Compound; Space group; Case; measured; Method; Remark; Result
tetragonal LiCuIn2Te4; I-4, tetragonal; biaxially strained by +3% in the (001) plane; -; PET-MAD-S 1.6 (machine-learned potential); -; "E_strained − E_unstrained 6.564 meV/atom; average in-plane normal stress (+ tensile, − compressive) 1.087 GPa"
orthorhombic ordered Ta0.375Nb0.625; Pmmm, orthorhombic; with the lattice vectors of Ta3Mo5; -; MS2; -; electronic DOS in a window of about ±0.2 eV centered on the Fermi energy 1.287 states/eV per atom
NiPd3; Pm-3m; -; -; LDA; -; incompressibility 231 GPa
tetragonal ordered In0.75Ga0.25As0.5P0.5; P-4m2, tetragonal; -; -; MACE-MPA-0+D3(BJ) (machine-learned potential); -; average volume per atom 25.7 Å^3/atom
Co2Ni2Si7Ge; Fmm2; -; -; GFN1-xTB (tight binding); -; average volume per atom 14.3 Å^3/atom
rhombohedral InAlNSb; R3m, rhombohedral; -; -; PBE; -; "unit cell dimension a 3.944 Å; unit-cell edge length c 19.84 Å; mass per unit volume 5.173 g/cm^3; mean distance to the closest neighbouring atom 2.175 Å; min. Al–1NN distance 1.868 Å; longest Al–neighbour distance in the first coordination sphere 1.868 Å"
monoclinic PdCo2Ni; P21/m, monoclinic; -; -; PBEsol; -; average volume per atom 11.6 Å^3/atom
marcasite-type RuAs2; Pnnm; +3% biaxial strain in the (001) plane; unstrained RuAs2 (Pnnm): volume 16.61 Å³/atom (diffraction); SevenNet-l3i5+D3(BJ) (machine-learned potential); -; average volume per atom 17.3 Å^3/atom
orthorhombic FeS2; -; biaxially strained by +1% in the (001) plane; unstrained FeS2 (Pnnm): volume 13.61 Å³/atom (diffraction); PBE; -; average volume per atom 13.8 Å^3/atom
low quartz (SiO2); -; -; band gap 9.0 eV (quartz, approximate); HSE06@PBE; -; theoretical energy gap 7.67 eV
dhcp Co; P63/mmc; -; -; EAM (force field); without LO-TO splitting; highest phonon wavenumber at q = 0 (without LO–TO splitting) 318 cm⁻¹
MoO3; -; sheet, biaxial strain ε∥ = +1.5%; -; GLLB-SC; -; theoretical energy gap 3.55 eV